Computed values

Crystal, Symmetry, System, Theory, Volume [Å³ per atom], measured
PdPtNi6, No. 25, ferromagnetic configuration, DFT-PBEsol, 11.6, -
GaAlP2, P-4m2, -1% biaxial strain in the (001) plane, SevenNet-l3i5 (machine-learned potential), 20.6, -
MgCu2, I4/mmm, -1.5% uniaxial strain along [100], PBE+D3(BJ), 13.5, unstrained MgCu2 (Fd-3m): volume = 14.42 Å³/atom (diffraction)
Co2PdSi6, I4/mmm, -, DFT-PBE, 13.9, -
Pd2Ni2SiGe3, Pm, +3% biaxial strain in the (001) plane, SevenNet-l3i5 (machine-learned potential), 15.0, -
HfZrTi2Si4, Pm, +3.6% biaxial strain in the (001) plane, SevenNet-0 (machine-learned potential), 16.8, -
GeBi2S2Te2, No. 119, pressurized to 6 GPa, DFT (LDA), 26.1, -
Li3CuF6, No. 148, -, DFT-PBE, 10.6, -
LiBiV4O12, P-1, at 10 GPa, LAK, 11.1, -
PbGe, No. 186, -, DFT-PBEsol, 31.3, -
SrFePt, No. 74, +1.2% uniaxial strain parallel to [100], DFT-PBEsol, 18.6, -
CoIn3, P63/mmc, -, SevenNet-0 (machine-learned potential), 24.2, CoIn3 (P42/mnm): volume = 20.68 Å³/atom (diffraction)
LiAgF2, No. 31, -, DFT-PBE, 13.6, -
tin(IV) oxide, No. 137, -, MACE-MPA-0 (machine-learned potential), 11.8, SnO2 (P42/mnm): volume = 11.91 Å³/atom (diffraction)
PtSi4C4Sn, No. 160, -, rev-vdW-DF2, 12.4, -
BaSrP4O12, P2/m, -, DFT-PBEsol, 11.4, -
ReAsF, No. 187, pressurized to 1 GPa, optB86b-vdW, 14.7, -
PbSn4Te5, I4/mmm, +2% uniaxial strain along [100], rSCAN, 33.2, -
dyscrasite (Ag3Sb), No. 25, -1.6% uniaxial strain parallel to [100], DFT (LDA), 18.1, unstrained Ag3Sb (Pmm2): volume = 18.93 Å³/atom (diffraction)
ErGd2Zn9, No. 166, -, PBE+U, 18.5, -
LiAgSe, P4/nmm, -1% biaxial strain in the (001) plane, MACE-MPA-0 (machine-learned potential), 18.3, -
MgSiNSb, No. 156, +1% uniaxial strain parallel to [0001], DFT-PBEsol, 19.7, -
double perovskite Cs2NaScCl6, Fm-3m, -, DFT-PBE, 30.3, -
Tl2MnCoI6, P-3m1, -, DFT-PBE, 37.4, -
Ru3PtNi3Ge4, No. 156, -, MACE-MPA-0 (machine-learned potential), 14.2, -
Sr2ZrRuO6, C2/m, +1.5% uniaxial strain along [100], DFT-PBE, 13.4, -
TaCrN2, No. 25, -, PET-OMat-S (machine-learned potential), 9.6, -
PtPdSi2, Pmn21, -, DFT-r2SCAN, 14.9, -
CoCu, No. 166, -, MEAM (force field), 11.6, -
ordered Hf0.5Zr0.5O2, No. 115, -, PET-MAD-S 1.6+D3(BJ) (machine-learned potential), 11.1, -
Ba2SrSn3O9, No. 123, -, MACE-MPA-0 (machine-learned potential), 14.4, -
GeSi4C, No. 44, +1% uniaxial strain parallel to [001], PET-OMat-S (machine-learned potential), 17.4, -